Q: What does PET-OMat-S (machine-learned potential) give for PrOBr (No. 129)?
A: The V/N is 24.2 Å^3/atom.
As measured, PrOBr (P4/nmm) has a volume of 20.59 Å³/atom (293 K, diffraction).

Q: What does DFT (LDA) give for ZnSn₃O₄ (No. 99)?
A: The hole effective mass (harmonic mean over directions) is 0.858 m0.

Q: What does DFT-PBE give for K2CuSb (Cmcm) (+2% biaxial strain in the (001) plane)?
A: The theoretical lowest direct band-gap energy E_dir is 1.289 eV.

Task: estimate the DFT-PBE result for CaCo2Ge2 (I4/mmm).
Answer: V/N 16.3 Å^3/atom

Task: estimate the SevenNet-0 (machine-learned potential) result for CdMn₃Te₄ (No. 164) (remark: not the ground state; without LO-TO splitting).
Answer: highest Γ-point phonon frequency 135 cm-1

Q: What does PBE+U give for SnSiO₄ (No. 216) (remark: without LO-TO splitting)?
A: The highest Γ-point phonon frequency is 1061 cm-1.

Task: estimate the rev-vdW-DF2 result for ZnPbO2 (P4mm).
Answer: V/N 16.4 Å^3/atom

Task: estimate the DFT-PBEsol result for RbPb₂AsBr₂ (No. 187).
Answer: enthalpy of formation -0.85 eV atom⁻¹

Task: estimate the DFT-PBEsol result for YAl₃Sb₄ (No. 25) (remark: doubtful: it relaxed to a cell whose proportions differ from the given one's by over 8%).
Answer: density of electronic states g(E) within roughly 0.2 eV on either side of the Fermi level 0.373 states/eV per atom

Task: estimate the DFT (LDA) result for ScZnInO₄ (No. 160).
Answer: lowest optical-branch frequency at the BZ center (negative for an imaginary mode) 80.80 cm-1

Q: What does DFT-PBE give for Ru₃Ni (No. 36) (uniaxial strain ε = -1% along [001])?
A: The V/N is 13.1 Å^3/atom.

Q: What does DFT-r2SCAN give for TiMo₃CN₃ (No. 156) ((112̄0) in-plane biaxial strain of -0.75%)?
A: The density of electronic states g(E) within roughly 0.4 eV on either side of the Fermi level is 0.430 states/eV per atom, the total energy per atom referenced to zero strain is 2.709 meV/atom and the average in-plane stress (σxx + σyy)/2 (tensile > 0) is -5.544 GPa.

Task: estimate the PBEsol0 result for 2H-ZnS.
Answer: theoretical lowest direct band-gap energy E_dir 3.778 eV
In the lab, ZnS (P63mc) shows a band gap of 3.91 eV (2H, 2 K, gap at Gamma).

Task: estimate the DFT-PBE result for willemite-II Si₃N₄ (uniaxial strain ε = -1% along [001]).
Answer: lowest optical-branch frequency at the BZ center (negative for an imaginary mode) 274.4 cm-1, ε∞ (isotropic average) 4.688, polarization-averaged long-wavelength refractive index 2.165 and birefringence (ne − no) -0.005
Measurements on unstrained Si3N4 (P63/m) find an electronic permittivity of 4. Measurements on unstrained Si3N4 (α, P31c) find a refractive index of 2.1 (single crystal).

Q: What does DFT-PBEsol give for RbLaSn₂O₆ (No. 123) ((100) in-plane biaxial strain of +0.75%)?
A: The V/N is 13.7 Å^3/atom.

Q: What does DFT-PBEsol give for ReMoO₆ (No. 191) ((101̄0) in-plane biaxial strain of +2%)?
A: The lattice parameter c is 7.717 Å, the D_calc is 5.139 g/cm3, the average nearest-neighbor distance ⟨dNN⟩ is 1.897 Å, the shortest bond length from Re to its first coordination sphere is 1.889 Å, the maximum first-shell Re–neighbour separation r_max is 1.924 Å and the strain perpendicular to the (101̄0) plane is -0.652 %.

Task: estimate the PET-OMat-S (machine-learned potential) result for ScRe2SiC (Cmcm).
Answer: V/N 15.1 Å^3/atom

Q: What does rev-vdW-DF2 give for Ga₄Se₃S (No. 156) (+1.2% [112̄0]/[0001] shear strain)?
A: The electron effective mass m* is 0.13 m0.

Q: What does DFT-PBE give for Al₆P₂NAs₃ (No. 157)?
A: The electron effective mass m* is 0.17 m0.

Q: What does PBE0@PBE give for MgZn3O4 (Cm)?
A: The theoretical lowest direct band-gap energy E_dir is 3.757 eV.
Experiment gives MgZn3O4 (alloy, P63mc) a band gap of 3.83 eV (film, optical absorption).

Q: What does PET-MAD-S 1.6 (machine-learned potential) give for Cu₃SbSe₄ (No. 160) (4.5 GPa)?
A: The V/N is 21.2 Å^3/atom.
As measured, Cu3SbSe4 (I-42m) at ambient pressure has a volume of 22.59 Å³/atom (diffraction).

Q: What does r2SCAN+rVV10 give for MnFePdNi₅ (No. 123)?
A: The magnetic moment is 1.33 μ_B/atom.

Task: estimate the PET-OMat-S (machine-learned potential) result for TaSiGe₂ (No. 115) (remark: doubtful: it relaxed to a cell whose proportions differ from the given one's by over 8%).
Answer: V/N 23.3 Å^3/atom

Q: What does GW (G₀W₀@LDA) give for ScNbO4 (Cmmm)?
A: The theoretical energy gap is 3.55 eV.
Measurements on ScNbO4 (monoclinic wolframite-type, P2/c) find a band gap of 4.8 eV (powder, UV-vis diffuse reflectance).

Task: estimate the DFT-r2SCAN result for CrN (No. 139).
Answer: largest single-site spin moment (m_max) 2.656 μB
In the lab, CrN (NaCl type) shows an ordered moment of 2.4 μB (for Cr, low temperature, neutron diffraction).

Q: What does MACE-MPA-0 (machine-learned potential) give for ZnSnO₂ (No. 129)?
A: The enthalpy of formation is -1.32 eV atom⁻¹.

Q: What does PET-OMAD-S (machine-learned potential) give for rhombohedral B₁₃C₂?
A: The V/N is 7.4 Å^3/atom.

Task: estimate the PBE+U result for CsVO2F2 (Pnma).
Answer: magnetic moment 0.00 μ_B/atom

Q: What does HSE06@PBE give for Mo₄SSeTe₆ (No. 6) (uniaxial strain ε = +1.5% along [010])?
A: The theoretical energy gap is 1.01 eV.

Q: What does DFT-PBE give for ε-FeSi (P213)?
A: The D_calc is 6.336 g/cm3, the average nearest-neighbor distance ⟨dNN⟩ is 2.277 Å, the lattice parameter along the a axis is 4.448 Å and the mean Fe-site bond distance (CN = 13) is 2.544 Å.
Experiment gives it a density of 6.18 g/cm³ and a = 4.483 Å (B20).

Q: What does r2SCAN+rVV10 give for ZrN (No. 194)?
A: The density of electronic states g(E) within roughly 0.2 eV on either side of the Fermi level is 0.318 states/eV per atom.

Q: What does MACE-MPA-0 (machine-learned potential) give for an isolated sheet of MoReS₄ (isotropic in-plane strain of -1.2%)?
A: The total energy per atom referenced to zero strain is 5.598 meV/atom and the average in-plane stress σ2D (+ tensile, − compressive) is -2.523 N/m.